Calculated properties

At the vdW-DF2 level, ferroelectric tin thiohypodiphosphate shows an enthalpy of formation of -0.41 eV/atom.
At the LDA level, lanthanum copper oxysulfide (P4/nmm) shows an enthalpy of formation of -2.23 eV/atom.
At the rVV10 level, C15 YIr2 (Fd-3m) shows an enthalpy of formation of -0.81 eV/atom. In the lab, it shows a formation enthalpy of -178 kJ/mol (give or take 0.029, by direct-synthesis calorimetry).
According to HSE06, CsOH (Cmc21) has an enthalpy of formation of -1.30 eV/atom. Measurements on CsOH (Cmcm) find a formation enthalpy of -97.72 kcal/mol (298 K).